{"compound": "Ag₂FeSc₈", "space_group": "C2/m, #12", "method": "r²SCAN", "Sc 3d contribution to N(E_F) in states per eV per Sc atom": 0.41, "Fe 3d contribution to N(E_F) in states per eV per Fe atom": 0.20, "Ag 4d contribution to N(E_F) in states per eV per Ag atom": 0.030}
{"compound": "Al₄Pt₃MgLa₂", "space_group": "P4̄m2, #115", "method": "r²SCAN", "Al 3p orbital occupancy per atom": 2.3, "barycentre of the filled part of the Al 3p band referenced to the Fermi energy [eV]": -2.79}
{"compound": "Bi₂Sn₃", "space_group": "Immm, #71", "method": "r²SCAN+rVV10", "Sn–Sn nearest-neighbor distance [Å]": 3.12, "Sn–Bi nearest-neighbor distance [Å]": 3.23}
{"compound": "Ga₂Ru₃Y₅", "space_group": "I2₁3, #199", "system": "99Ru Mössbauer spectroscopy", "method": "r²SCAN", "isomeric shift of ruthenium referred to Ru metal [mm/s]": 0.04, "Ru quadrupole coupling constant [mm/s]": -1.15, "electric field gradient (EFG) V_zz at ruthenium nuclei [×10²¹ V/m²]": -14.9, "asymmetry parameter of the electric field gradient at Ru": 0.90}
{"compound": "CuSbS₂ (copper antimony disulfide)", "space_group": "C2/c, #15", "method": "r²SCAN+rVV10", "computed lowest direct bandgap [eV]": 1.33, "computed band gap with SOC [eV]": 1.24, "experiment": "CuSbS2 (Pnma): band gap 1.5 eV (direct, p-type); CuSbS2 (orthorhombic chalcostibite, Pnma): smallest direct gap 1.41 eV (powder, UV-VIS-NIR diffuse reflectance)"}
{"compound": "ScNb5Ru6", "space_group": "P2/m", "method": "r²SCAN", "unscreened Drude plasma energy [eV]": 4.54, "minimum unscreened ħω_p over polarizations [eV]": 3.86, "lowest plasmon energy ħω_pl [eV]": 10.78, "opaque-surface solar absorptance α_sol [%]": 39, "visible light transmission (VLT) through a 10 nm film [%]": 13, "hyperbolic bandwidth [eV]": 0.00}
{"compound": "Cs8CmO6", "space_group": "P-1", "method": "r²SCAN+rVV10", "Cm spin moment magnitude (with SOC) [μB]": 5.38, "total spin magnetization with SOC [μB per formula unit]": 5.84}
{"compound": "Rb2MgCl4", "space_group": "I4/mmm", "method": "r²SCAN+rVV10", "formation enthalpy [eV/atom]": -2.31}
{"compound": "BiSnPd₂Sr", "space_group": "P4/nmm, #129", "system": "119Sn Mössbauer spectroscopy", "method": "r²SCAN", "chemical isomer shift of tin relative to SnO₂ or CaSnO₃ [mm/s]": 1.85, "Sn quadrupole splitting [mm/s]": 0.87, "electric field gradient (EFG) V_zz at tin nuclei [×10²¹ V/m²]": -10.5, "asymmetry parameter of the electric field gradient at Sn": 0.00}
{"compound": "BiAg₂BaSb", "space_group": "P4/nmm, #129", "method": "r²SCAN+rVV10", "N(E_F) [per eV per atom]": 0.27}
{"compound": "TiMgCu₂S₄", "space_group": "I4̄2m, #121", "method": "r²SCAN", "average net Bader charge per Cu atom [e]": 0.57, "average net Bader charge per Mg atom [e]": 1.68, "average net Bader charge per Ti atom [e]": 1.78, "average net Bader charge per S atom [e]": -1.15}
{"compound": "Ca5Bi2", "space_group": "C2/c", "method": "HSE", "computed E_g [eV]": 0.00}